According to DFT-LDA, trigonal HgCdSeTe [P3m1] has a GH of 13.73 GPa, a polycrystalline Young's modulus (Hill) of 38.18 GPa, a second-order elastic constant C11 of 79.63 GPa, a second-order elastic constant C12 of 52.63 GPa, a second-order elastic constant C13 of 43.45 GPa and a second-order elastic constant C33 of 85.72 GPa.

Experimentally, CuAlCl4 (P-42c) has an optical gap of 4.39 eV (powder, diffuse reflectance). According to HSEsol, monoclinic cuprous aluminum tetrachloride [P2/m] has a calculated minimum vertical band gap of 3.601 eV.

Experiment gives HfO2 (monoclinic, P21/c) a formation enthalpy of -1144.7 kJ/mol, or -3.9547 eV/atom (298 K). According to GGA-PBE, HfO2 [Pca21] (remark: doubtful: it includes the strain energy of another functional's geometry) has an E_form of -3.59 eV/atom.

According to GGA-PBEsol, trigonal PbSiGe₂ [P3m1] (at 6 GPa) has a calculated electronic band gap of 0.00 eV.

At the GGA-PBEsol level, CsCl-type PdCu (remark: doubtful) shows a density of states N(E) averaged over approximately EF ± 0.2 eV of 0.707 states/eV per atom.

Experimentally, LiCl (NaCl structure, Fm-3m) has a band gap of 9.4 eV. At the GGA-PBE level, LiCl [P63mc] shows a calculated minimum vertical band gap of 6.059 eV.

At the r²SCAN level, tetragonal BaCaCr₂O₆ [P4/mmm] (-3% biaxial strain in the (001) plane) (remark: not the ground state; doubtful) shows a net magnetization of 0.40 Bohr magnetons per atom.

At the BLYP level, trigonal potassium tellurite [P3̄] shows a calculated minimum vertical band gap of 3.788 eV.

According to GGA-PBE, monoclinic PtNi₄ [C2/m] (spins ferromagnetic) (remark: doubtful: it includes the strain energy of another functional's geometry) has an E_form of -0.01 eV/atom.

According to DFT-LDA, rock-salt hafnium carbide (-2.4% biaxial strain in the (001) plane) has a density of states N(E) averaged over approximately EF ± 0.2 eV of 0.146 states/eV per atom.

According to SCAN, spinel cadmium chromium selenide [Fd3̄m] has a maximum site-projected spin moment of 2.858 Bohr magnetons.

At the PET-OMat-S (machine-learned potential) level, orthorhombic NaFeZr₂O₆ [Amm2] (remark: not the ground state) shows a frequency of the lowest Γ-point optical mode (negative values denote imaginary frequencies) of -77.84 cm-1.

At the GGA-PBE level, tetragonal Pb₂BiTaO₆ [P4/mmm] (remark: doubtful: it includes the strain energy of another functional's geometry) shows an E_form of -1.50 eV/atom.

According to DFT-LDA, tetragonal Pb₂TiSnO₆ [I4/m] has an E_form of -2.21 eV/atom.

At the PET-OMAD-S+D3(BJ) (machine-learned potential) level, tetragonal Mg₂SnSiN₄ [I4̄] shows a GH of 64.89 GPa, a polycrystalline Young's modulus (Hill) of 170.7 GPa, a second-order elastic constant C11 of 224.6 GPa, a second-order elastic constant C12 of 104.7 GPa, a second-order elastic constant C13 of 139.1 GPa and a second-order elastic constant C33 of 174.8 GPa.

At the GGA-PBEsol level, monoclinic PbPS₃ [P2₁/c] (on the lattice of PbPSe3) shows an electron band mass of 0.65 m0.

At the GGA-PBE level, cubic Ir₃ZnN [Pm3̄m] shows a density of states N(E) averaged over approximately EF ± 0.2 eV of 0.772 states/eV per atom.

As measured, SnS2 (CdI2 type (C6), P-3m1) has a smallest direct gap of 2.88 eV (direct transition, optical absorption). At the GW (G0W0@PBE) level, tetragonal tin disulfide [I4̄2d] shows a calculated minimum vertical band gap of 2.646 eV.

At the GGA-PBE level, tetragonal YMn₂Ge₂C [P4/mmm] (on the lattice of LaMn2Ge2C) shows a mean nearest-neighbour distance of 2.303 Å and an average distance from the Y site to its 18 nearest neighbors of 3.215 Å.

At the PET-OMAD-S (machine-learned potential) level, monoclinic ordered Sc₀.₅In₀.₅N [C2/m] (remark: without LO-TO splitting) shows a maximum zone-center phonon frequency (no LO-TO splitting) of 587 cm-1.

According to r²SCAN, monoclinic Co₂PtCu [Cm] (remark: doubtful: it includes the strain energy of another functional's geometry) has an E_form of 0.00 eV/atom.

According to CHGNet 0.3.0 (machine-learned potential), Co3IrSi8 [Cmmm] (at 4 GPa) has an atomic volume of 13.1 Å³/atom.

At the GW (G0W0@PBE) level, NaLiS2 [P3m1] (+1.5% biaxial strain in the (0001) plane) shows a calculated electronic band gap of 2.82 eV.

According to SevenNet-l3i5 (machine-learned potential), orthorhombic BaSrZrTiO₆ [Pmm2] has an E_form of -3.16 eV/atom.